{"compound": "intermetallic RuNiAl2", "space_group": "P4/mmm", "system": "(001) biaxial strain, ε = +3%", "method": "GGA-PBEsol", "strain component in the direction normal to (001) [%]": -1.945}
{"compound": "SiO2", "space_group": "P6422", "system": "+1.6% biaxial strain in the (0001) plane, other dimensions held", "method": "GGA-PBEsol", "mean distance to the closest neighbouring atom [Å]": 1.629, "shortest Si nearest-neighbour distance [Å]": 1.629, "maximum first-shell bond length around silicon [Å]": 1.629}
{"compound": "Cd3Mg2S4Te", "space_group": "I-4m2", "method": "GGA-PBEsol", "bulk modulus [GPa]": 55}
{"compound": "Hf3TiC4 (hafnium titanium carbide)", "space_group": "Cmmm", "method": "GGA-PBEsol", "formation energy from the elements [eV/atom]": -0.96}
{"compound": "KBiZr2O6", "space_group": "Pmm2", "method": "GGA-PBE", "calculated min. direct gap [eV]": 3.348}
{"compound": "NaSn2As2", "space_group": "R-3m", "system": "+0.75% biaxial strain in the (0001) plane", "method": "r²SCAN", "lattice parameter along the a axis [Å]": 4.058, "c lattice constant [Å]": 27.53, "calculated density [g/cm^3]": 5.206, "mean distance to the closest neighbouring atom [Å]": 2.778, "shortest Sn nearest-neighbour distance [Å]": 2.701, "maximum first-shell bond length around tin [Å]": 2.701, "observed": "unstrained NaSn2As2 (trigonal layered, SnAs bilayers, R-3m): a = 4.004, c = 27.594 Å (hexagonal setting, powder XRD)"}
{"compound": "SrZrNi4P4 (strontium zirconium nickel phosphide)", "space_group": "C2/m", "system": "under an applied pressure of 9 GPa", "method": "revPBE", "calculated electronic band gap [eV]": 0.00}
{"compound": "TaNbO5 (tantalum niobium oxide)", "space_group": "Pm", "system": "-1.5% axial strain in the [100] direction", "method": "GGA-PBE", "lattice parameter along the a axis [Å]": 3.808, "b [Å]": 3.885, "c lattice constant [Å]": 6.886, "calculated density [g/cm^3]": 5.987, "mean distance to the closest neighbouring atom [Å]": 1.933, "shortest O nearest-neighbour distance [Å]": 1.878}
{"compound": "SiCO4", "space_group": "C2221", "method": "PBE+D3", "orientationally averaged effective hole mass (harmonic average) [m0]": 1.943}
{"compound": "Zn3SSe2", "space_group": "P-3m1", "system": "at 3 GPa", "method": "GGA-PBEsol", "lattice parameter along the a axis [Å]": 3.615, "c lattice constant [Å]": 8.954, "calculated density [g/cm^3]": 6.329, "mean distance to the closest neighbouring atom [Å]": 2.549, "average distance from the Zn site to its 6 nearest neighbors [Å]": 2.566}
{"compound": "Cd2Nb2O7", "space_group": "Fd-3m", "method": "MACE-MPA-0 (machine-learned potential)", "polycrystalline longitudinal sound velocity [km s⁻¹]": 6.524, "aggregate shear-wave velocity VS [km s⁻¹]": 3.528, "Debye characteristic temperature from elastic data [K]": 493.0}
{"compound": "LuNbN2Br2", "system": "sheet", "method": "GGA-PBEsol", "remark": "doubtful", "E_vac − E_CBM [eV]": 5.91}
{"compound": "Al2Cu2S3Se", "space_group": "C2", "method": "vdW-DF-C09", "cell volume per atom [Å³/atom]": 19.2}
{"compound": "shandite-type Ni3Sn2S2", "space_group": "R-3m", "system": "at 15 GPa", "method": "rev-vdW-DF2", "cell volume per atom [Å³/atom]": 14.7, "observed": "Ni3Sn2S2 (R-3m) at ambient pressure: volume 16.25 Å³/atom (diffraction)"}
{"compound": "S5Te3W4", "space_group": "Pm", "method": "LDA", "calculated electronic band gap [eV]": 0.23}
{"compound": "intermetallic LiMg2Ag", "space_group": "Fm-3m", "system": "-0.75% axial strain in the [111] direction", "method": "PW91", "cell volume per atom [Å³/atom]": 18.5}
{"compound": "Sc4InN5 (scandium indium nitride)", "space_group": "C2/m", "system": "-1.5% axial strain in the [010] direction", "method": "r²SCANh", "calculated electronic band gap [eV]": 1.68}
{"compound": "S3SeSn2", "space_group": "P3m1", "system": "(0001) biaxial strain, ε = +1%", "method": "PBE+D3(BJ)", "strain component in the direction normal to (0001) [%]": -0.817}
{"compound": "intermetallic W2Mo", "space_group": "Cmme", "system": "(001) biaxial strain, ε = +3.6%", "method": "LDA", "near-Fermi-level density of states (DOS, window half-width ≈ 0.2 eV) [states/eV per atom]": 0.531, "strain energy per atom [meV atom⁻¹]": 59.94, "direction-averaged in-plane stress σip (positive for tension) [GPa]": 16.52}
{"compound": "BiSbTe3", "space_group": "C2/m", "method": "r²SCAN", "remark": "doubtful: it includes the strain energy of another functional's geometry", "formation energy from the elements [eV/atom]": -0.18}
{"compound": "GaAlN2 (gallium aluminum nitride)", "space_group": "P3m1", "method": "LDA", "formation energy from the elements [eV/atom]": -1.27}
{"compound": "Ge9Si7", "space_group": "P3m1", "system": "(10-10) biaxial strain, ε = +0.5%", "method": "GFN1-xTB (tight binding)", "calculated min. direct gap [eV]": 0.630}
{"compound": "HfZr2N3 (hafnium zirconium nitride)", "space_group": "P-3m1", "system": "(0001) biaxial strain, ε = +2%", "method": "GGA-PBE", "cell volume per atom [Å³/atom]": 12.3}
{"compound": "ZrTi2VSi4 (zirconium titanium vanadium silicide)", "space_group": "Pmmm", "system": "under an applied pressure of 3 GPa", "method": "r²SCAN", "near-Fermi-level density of states (DOS, window half-width ≈ 0.2 eV) [states/eV per atom]": 0.529}
{"compound": "rhombohedral BaO3Ti", "system": "(10-10) biaxial strain, ε = +1.6%", "method": "CHGNet 0.3.0+D3(BJ) (machine-learned potential)", "cell volume per atom [Å³/atom]": 13.4, "observed": "unstrained BaO3Ti (R3m): volume 12.84 Å³/atom (diffraction)"}
{"compound": "CNNb2", "space_group": "I4/mmm", "method": "PET-OMAD-S (machine-learned potential)", "cell volume per atom [Å³/atom]": 10.8}
{"compound": "AsGa3PSb", "space_group": "P3m1", "system": "(0001) biaxial strain, ε = -1.5%", "method": "LDA", "cell volume per atom [Å³/atom]": 22.6}
{"compound": "TiSe2", "system": "sheet", "method": "GGA-PBE", "near-Fermi-level density of states (DOS, window half-width ≈ 0.2 eV) [states/eV per atom]": 0.301, "average in-plane Young's modulus Y2D [N/m]": 59.76}
{"compound": "HfZrN2 (hafnium zirconium nitride)", "space_group": "P-6m2", "method": "optB88-vdW", "formation energy from the elements [eV/atom]": -2.05}
{"compound": "AlB7N8", "space_group": "P-6m2", "system": "under an applied pressure of 1 GPa", "method": "PET-OMAD-S+D3(BJ) (machine-learned potential)", "cell volume per atom [Å³/atom]": 9.5}
{"compound": "CaHfNi2C2 (calcium hafnium nickel carbide)", "space_group": "P-4m2", "system": "(001) biaxial strain, ε = -2%", "method": "GGA-PBE", "cell volume per atom [Å³/atom]": 14.2}
{"compound": "TeMoO6", "space_group": "P4mm", "method": "GGA-PBEsol", "me* [m0]": 0.34}